* IrAgCuIn in Pmmm, -0.75% biaxial strain in the (001) plane: r²SCAN a-axis length 3.804 Å, unit-cell edge length b 3.906 Å, lattice parameter c 4.198 Å, density ρ 12.73 g/cc, average nearest-neighbor distance 2.726 Å, minimum first-shell distance around Ir 2.726 Å
* ordered Sn0.25Ge0.625Si0.125 in Pm, uniaxial [100] strain of +1.5%: GGA-PBEsol a-axis length 7.286 Å, unit-cell edge length b 4.115 Å, lattice parameter c 13.55 Å, density ρ 5.138 g/cc, average nearest-neighbor distance 2.499 Å, minimum first-shell distance around Ge 2.442 Å
* MnTe in Fm-3m, spins ferromagnetic: GGA-PBEsol a-axis length 5.589 Å, density ρ 6.945 g/cc, average nearest-neighbor distance 2.795 Å; vs observed: MnTe (hexagonal, P63/mmc): density = 6 g/cm³ (298 K)
* aluminum nitride, two-dimensional (2D) nanosheet: GGA-PBE a-axis length 3.135 Å, average nearest-neighbor distance 1.810 Å, thickness d from the bottommost to the topmost atom 0.000 Å, minimum first-shell distance around Al 1.810 Å, longest Al–neighbour distance in the first coordination sphere 1.810 Å
* Fe7O8 in R-3m, uniaxial [0001] strain of -3%: GGA-PBEsol a-axis length 5.916 Å, lattice parameter c 14.53 Å, density ρ 5.872 g/cc, longest Fe–neighbour distance in the first coordination sphere 2.106 Å, average transverse strain 1.242 %
* InGaSeTe in C2: GGA-PBE a-axis length 10.71 Å, unit-cell edge length b 8.462 Å, lattice parameter c 6.772 Å, density ρ 5.353 g/cc, average nearest-neighbor distance 2.723 Å, interaxial angle β in the conventional cell 127.8 deg
* Li3Al2Sb2 in C2/m: GGA-PBEsol a-axis length 14.27 Å, unit-cell edge length b 4.011 Å, density ρ 3.644 g/cc, average nearest-neighbor distance 2.697 Å, interaxial angle β in the conventional cell 111.8 deg
* ZrTiSi2 in Pmc21, -0.5% uniaxial strain along [001]: GGA-PBEsol a-axis length 3.707 Å, unit-cell edge length b 5.143 Å, lattice parameter c 6.706 Å, density ρ 5.071 g/cc, average nearest-neighbor distance 2.528 Å, minimum first-shell distance around Si 2.421 Å
* HfSiC2 in R3m: GGA-PBE a-axis length 3.318 Å, lattice parameter c 16.82 Å, density ρ 7.160 g/cc, average nearest-neighbor distance 1.978 Å, minimum first-shell distance around Si 1.897 Å, longest Si–neighbour distance in the first coordination sphere 2.002 Å
* 3R-copper indium oxide, (10-10) in-plane biaxial strain of +0.8%: GGA-PBE a-axis length 3.347 Å, lattice parameter c 17.66 Å, density ρ 6.068 g/cc, average nearest-neighbor distance 1.949 Å, minimum first-shell distance around In 2.211 Å, longest In–neighbour distance in the first coordination sphere 2.226 Å; vs observed: unstrained CuInO2 (3-layer polytype, R-3m): a = 3.29, c = 17.39 Å (powder)
* BiSb3STe2Se3 in Cm: PBE+D3(BJ) a-axis length 14.53 Å, unit-cell edge length b 4.049 Å, lattice parameter c 9.715 Å, density ρ 6.406 g/cc, average nearest-neighbor distance 2.714 Å, interaxial angle β in the conventional cell 94.81 deg
* Zn2SSe in P3m1, +2% uniaxial strain along [11-20]: GGA-PBE a-axis length 3.945 Å, lattice parameter c 6.461 Å, density ρ 4.548 g/cc, average nearest-neighbor distance 2.392 Å, minimum first-shell distance around Zn 2.362 Å, longest Zn–neighbour distance in the first coordination sphere 2.490 Å